Simulation summary

## BiCuAg in I4/mmm, +2.4% strain applied along the [100] axis
r²SCAN results
mean atomic volume: 20.4 Å³/atom

## TaAlPb$_2$O$_6$ in P4/mmm, P4/mmm ordering, 33% unlike pairs
r²SCAN results
mean atomic volume: 12.2 Å³/atom

## BiAgS in P1, P = 2 GPa
GGA-PBEsol results
mean atomic volume: 23.9 Å³/atom

## SnZrSr$_2$O$_6$ in Fm$\bar{3}$m
r2SCAN+rVV10 results
mean atomic volume: 13.7 Å³/atom

## Al$_5$Cu in P$\bar{3}$m1
r²SCAN results
mean atomic volume: 15.1 Å³/atom

## Nb7Cu in I4/mmm
PET-OMAD-S (machine-learned potential) results
mean atomic volume: 16.9 Å³/atom

## Au$_2$Nb in Fd$\bar{3}$m
LDA results
mean atomic volume: 17.5 Å³/atom
lab value: Au2Nb (P6/mmm): volume 16.89 Å³/atom (diffraction)

## AlNi$_{12}$Si$_3$ in P4/mmm, +1.5% strain applied along the [001] axis
r²SCAN results
mean atomic volume: 10.6 Å³/atom